Simulation summary

An atomically thin sheet of ReMoSe4 [No. 8] (layer number N = 1) was studied in PBE+D3(BJ), where its density of states within about 0.2 eV of the Fermi level equals 0.415 states/eV per atom.

a (0001)-oriented AgTi3S3 surface [No. 194] (d_slab = 11.2 Å) was studied in DFT-PBEsol, where its density of states within about 0.2 eV of the Fermi level equals 0.972 states/eV per atom.

Within DFT (LDA), a (110)-oriented magnesium tungstate surface [No. 141] (d_slab = 9.5 Å) is found to have a calculated band gap of 3.71 eV. Experiment gives bulk MgWO4 (P2/c) a band gap of 4.95 eV (77 K, excitation threshold of thermally stimulated luminescence).

Within DFT-PBEsol, In substituting for Sn in SnSi3Ge4 [R3m] (1 in 4) is found to have a substitution energy of 0.17 eV.

Within DFT-PBEsol, Zn5CdS4TeSe [No. 8] (remark: doubtful) is found to have a hole mass (harmonic mean over directions) of 0.299 m_e.

Within DFT-PBEsol, the neutral indium self-interstitial (In_i) in In3SbBi2 [No. 25] (24-atom simulation cell) is found to have a density of states within about 0.4 eV of the Fermi level of 0.384 states/eV per atom.

MgCaH4 [No. 11] was studied in MACE-MPA-0 (machine-learned potential), where its volume equals 10.8 Å³/atom.

Within DFT-PBEsol, Mg substituting for Sc (site 3 of 3) in Sc3InGaN5 [Cm] (1 in 9) is found to have a lattice constant a of 10.48 Å, a lattice constant b of 3.151 Å, a lattice constant c of 7.680 Å, a mean distance from the doped site to its 6 nearest neighbours of 2.245 Å and a change in volume per atom of -0.490 %.

a (11-20)-oriented Al2SrSi2 surface [No. 164] (d_slab = 8.4 Å) was studied in PBE+D4 (remark: doubtful: it includes the strain energy of another functional's geometry), where its surface energy equals 0.95 J/m2.

a (010)-oriented MoW2 surface [No. 69] (d_slab = 11.1 Å) was studied in DFT-PBEsol, where its work function equals 4.77 eV.

In2AlPAs2 [Cm] was studied in DFT-PBE, where its shear modulus (Hill average) equals 32.01 GPa, its Young's modulus (Hill average) equals 81.32 GPa, its Poisson's ratio (Hill average) equals 0.270 and its Vickers hardness (empirical estimate) equals 4.833 GPa.

Within DFT-PBE, K2NiF4 [I4/mmm] is found to have a largest spin moment on one atom of 1.645 μB. Experimentally, it has an ordered moment of 2 μB (K2NiF4 type, for Ni).

NiAs-type CrTe [P63/mmc] was studied in DFT (LDA), where its density of states within about 0.4 eV of the Fermi level equals 0.794 states/eV per atom, its spin polarisation near the Fermi level equals 21.05 % and its largest spin moment on one atom equals 3.032 μB. When it is measured, the ordered moment is 2.45 μB (NiAs type, for Cr).

Within DFT (LDA), Al5GaAsP5 [No. 25] is found to have a hole mass (harmonic mean over directions) of 0.320 m_e and an energy of mixing from GaAl5As6 and GaAl5P6 in the Pmm2 structure of 4.540 meV/atom.

Within RPBE+D3, the (010) surface of Ga3PAs2 [Imm2] (5.9 Å film) is found to have an ionization energy of 5.07 eV.

Substitutional bismuth on the germanium site (Bi_Ge) (site 1 of 2) in Ge3SiO8 [No. 12] (1-in-9 replacement) was studied in SevenNet-0 (machine-learned potential), where its substitution energy equals 3.91 eV.

Within HSEsol, a neutral indium vacancy (V_In) (site 3 of 3) in GaIn5P6 [No. 115] (24-atom simulation cell) is found to have a calculated gap between filled and empty levels of 0.000 eV.

AlScN2 [No. 166] was studied in AM05, where its calculated widest gap near the Fermi level equals 0.664 eV and its calculated gap between filled and empty levels equals 0.664 eV.

a (110)-oriented zincblende SnGe surface (slab thickness 4.4 Å, H-passivated) was studied in optB88-vdW, where its electron affinity equals 3.70 eV.

A sheet of AlSb [R-3m] (2 layers) was studied in r²SCAN+D4, where its cleavage energy equals 0.41 J/m2.

In3Ni2 [No. 164] was studied in DFT-PBEsol, where its lattice constant a equals 4.347 Å, its lattice constant c equals 5.278 Å, its density equals 8.879 g/cm³, its mean distance to the nearest neighbour equals 2.613 Å and its shortest distance between two atoms equals 2.612 Å. As measured, In3Ni2 (P-3m1) has a = 4.39 Å (experimental value quoted from a crystallographic compilation).

a (010)-oriented NbTa surface [No. 65] (d_slab = 18.6 Å) was studied in DFT-PBE, where its density of states within about 0.2 eV of the Fermi level equals 1.256 states/eV per atom.

Within DFT-PBE, a neutral oxygen vacancy (V_O) in cubic perovskite potassium tantalate (35-atom simulation cell) (remark: doubtful: the moment doesn't fit the electron count, so bands are partly filled on this k-mesh) is found to have a net spin moment of the cell of 1.327 μB and a largest spin moment on one atom of 0.055 μB.

A neutral Ti vacancy in HfTi2N3 [I4/mmm] (30-atom cell, from the pure elements) was studied in DFT-PBEsol, where its defect formation energy equals 2.98 eV.